## ZrSi4GeN8 (I-4), +1.6% biaxial strain in the (001) plane
DFT (PBE) results
remark: doubtful
hole effective mass (harmonic mean over directions): 2.369 m0

## GeSc$_{2}$Te$_{4}$, freestanding sheet, +1.6% uniaxial strain along the shortest lattice vector
DFT (PBEsol) results
hole effective mass (harmonic mean over directions): 0.233 m0
strain energy E$_{s}$: 1.208 meV/atom
uniaxial stress as force per unit width (positive for tension): 1.370 N/m

## monoclinic ordered GeS$_{0.2}$Te$_{0.8}$ (Cm, #8), under biaxial strain of -1.2% in the (001) plane
GLLB-SC results
hole effective mass (harmonic mean over directions): 0.275 m0

## MoS2, sheet
DFT (LDA) results
remark: doubtful
hole effective mass (harmonic mean over directions): 0.570 m0

## 2H-WS2 (P63/mmc), -2.25% uniaxial strain along [11-20], other dimensions held
r2SCAN+D3(BJ) results
hole effective mass (harmonic mean over directions): 0.676 m0
strain energy E$_{s}$: 7.754 meV/atom
axial stress under uniaxial loading (tensile positive): -6.328 GPa
expt.: WS2 (single layer, P63/mmc): hole mass = 0.4 m_e (monolayer, film, 110 K, ARPES)

## black ZnP$_{2}$
DFT (r2SCAN) results
remark: doubtful
hole effective mass (harmonic mean over directions): 0.397 m0
expt.: hole mass = 4.27 m_e (along a, exciton reflectivity and transmission spectra)

## tetragonal CdSc$_{2}$O$_{4}$ (I$\bar{4}$, #82)
DFT (r2SCAN) results
remark: doubtful
hole effective mass (harmonic mean over directions): 3.832 m0

## WMo3S6Se2 (Cm), +4.5% biaxial strain in the (100) plane
r2SCAN+D3(BJ) results
remark: doubtful: the gap is so narrow that the bands may be inverted
hole effective mass (harmonic mean over directions): 0.625 m0

## trigonal HfSi$_{2}$C$_{3}$ (P3m1, #156)
DFT (LDA) results
hole effective mass (harmonic mean over directions): 0.271 m0

## matlockite-type BaFCl, pressure: 2 GPa
DFT (PBE) results
hole effective mass (harmonic mean over directions): 1.438 m0

## monoclinic Ba$_{2}$LaNbO$_{6}$ (C2/m, #12), under biaxial strain of +2% in the (100) plane
DFT (PBE) results
remark: doubtful
hole effective mass (harmonic mean over directions): 2.551 m0

## monoclinic ordered Hf$_{0.5}$Zr$_{0.5}$SiO$_{4}$ (Pm, #6)
DFT (PBE) results
remark: doubtful
hole effective mass (harmonic mean over directions): 2.623 m0

## monoclinic LaTaO$_{4}$, under uniaxial strain of +1% in the [010] direction
MS2 results
hole effective mass (harmonic mean over directions): 2.126 m0

## MoSTe, freestanding sheet, -2% uniaxial strain along the shortest lattice vector
DFT (PBE) results
hole effective mass (harmonic mean over directions): 3.781 m0
strain energy E$_{s}$: 4.498 meV/atom
uniaxial stress as force per unit width (positive for tension): -2.201 N/m

## TiO2-II (Pbcn)
DFT (PBEsol) results
hole effective mass (harmonic mean over directions): 1.515 m0
modulus of rigidity (Hill average): 88.05 GPa
E$_{Hill}$: 233.5 GPa
ν (Hill average): 0.326
polycrystalline longitudinal sound velocity: 8.839 km/s
expt.: TiO2 (anatase, I41/amd): hole mass = 0.8 m_e (298 K); TiO2 (rutile, P42/mnm): shear modulus = 109.48 GPa (single crystal, 298 K, Hill average from single-crystal constants, Brillouin scattering), Poisson's ratio = 0.29 (isotropic polycrystalline average), longitudinal speed of sound = 9.21 km/s; TiO2 (tetragonal): Young's modulus = 280 GPa

## monoclinic BeCd$_{2}$ZnSe$_{4}$ (Pm, #6)
PBE+D3 results
hole effective mass (harmonic mean over directions): 0.277 m0

## Sr3ZrSn2O9 (P-3m1)
AM05 results
hole effective mass (harmonic mean over directions): 1.151 m0

## monoclinic Hf$_{2}$SiN$_{4}$ (Cc, #9)
DFT (PBE) results
hole effective mass (harmonic mean over directions): 2.083 m0

## orthorhombic ordered Si$_{0.5}$Ge$_{0.5}$ (Imm2, #44), under biaxial strain of -0.5% in the (010) plane
GFN1-xTB (tight binding) results
remark: doubtful: the gap is so narrow that the bands may be inverted
hole effective mass (harmonic mean over directions): 0.191 m0

## orthorhombic ordered Mo$_{0.75}$W$_{0.25}$S$_{2}$ (Imm2, #44), under biaxial strain of +0.5% in the (010) plane
GFN1-xTB (tight binding) results
remark: doubtful: it relaxed to a cell whose proportions differ from the given one's by over 8%
hole effective mass (harmonic mean over directions): 0.916 m0
strain energy E$_{s}$: 0.549 meV/atom
mean in-plane normal stress in the tension-positive convention: 0.983 GPa

## orthorhombic BaSr$_{2}$Hf$_{3}$O$_{9}$ (Cmmm, #65)
WC results
remark: doubtful
hole effective mass (harmonic mean over directions): 1.204 m0

## monoclinic CdMg$_{5}$Te$_{6}$ (C2, #5), under uniaxial strain of +1% in the [010] direction
DFT (LDA) results
hole effective mass (harmonic mean over directions): 0.601 m0
strain energy E$_{s}$: 0.506 meV/atom
axial stress under uniaxial loading (tensile positive): 0.625 GPa

## MnNiF4 (Cmmm)
vdW-DF-C09 results
remark: doubtful
hole effective mass (harmonic mean over directions): 2.809 m0

## Sr2YTaO6 (Amm2)
DFT (PBE) results
remark: doubtful
hole effective mass (harmonic mean over directions): 0.872 m0